- Sc5Si3 [P63/mcm], Ti substituting for Sc (8-fold site), 5% Ti: r²SCAN a-axis lattice constant 7.874 Å, cell length c 5.795 Å, ⟨d⟩ from the doped site to its 8 NNs 2.778 Å, relative change in mean atomic volume -1.326 %
- Gd2O2Se [P-3m1]: GGA-PBEsol a-axis lattice constant 3.852 Å, cell length c 6.814 Å; vs lab value: a = 3.891, c = 6.883 Å (single crystal, single-crystal diffraction)
- BiPbAg2Ca4 [#166]: GGA-PBE a-axis lattice constant 5.402 Å, cell length c 26.55 Å
- K2ClI [#123]: GGA-PBEsol a-axis lattice constant 4.737 Å, cell length c 6.699 Å, crystal density 2.657 g/cc, avg. NN distance rNN 3.349 Å, mean nearest-neighbour (NN) distance of potassium for a coordination number of 6 3.350 Å
- Zr2Hf3C5 [#12]: GGA-PBE a-axis lattice constant 5.723 Å, cell length b 3.305 Å, cell length c 13.63 Å
- In2B [#58]: GGA-PBE a-axis lattice constant 5.289 Å, cell length b 5.874 Å, cell length c 3.794 Å, crystal density 6.775 g/cc, avg. NN distance rNN 2.440 Å, minimum distance between any two atoms 2.440 Å
- HfO2 [P42/nmc]: r²SCAN a-axis lattice constant 3.577 Å, cell length c 5.202 Å, crystal density 10.50 g/cc, avg. NN distance rNN 2.059 Å, minimum distance between any two atoms 2.059 Å; vs lab value: HfO2 (phase not stated): density 10.2 g/cm³
- Mo2W [#69]: GGA-PBEsol a-axis lattice constant 3.138 Å, cell length b 4.439 Å, cell length c 13.30 Å, crystal density 13.47 g/cc, avg. NN distance rNN 2.711 Å, minimum distance between any two atoms 2.707 Å
- PdPtS4, ultrathin sheet: GGA-PBEsol a-axis lattice constant 3.520 Å, cell length b 6.091 Å, geometric thickness (center to center of the outermost atoms) 2.447 Å
- PdCdLi2 [#225], indium atom occupying a cadmium lattice site, 12.5% In doping: r²SCAN a-axis lattice constant 6.210 Å, ⟨d⟩ from the doped site to its 8 NNs 2.721 Å, relative change in mean atomic volume 0.379 %
- NiAl [#166]: GGA-PBE a-axis lattice constant 2.728 Å, cell length c 11.73 Å, crystal density 5.646 g/cc, avg. NN distance rNN 2.511 Å, mean nearest-neighbour (NN) distance of nickel for a coordination number of 12 2.619 Å; vs lab value: NiAl (B2, Pm-3m): density 5.9 g/cm³ (approximate)
- PdPt3Co4 [#47]: GGA-PBEsol a-axis lattice constant 2.648 Å, cell length b 5.298 Å, cell length c 7.325 Å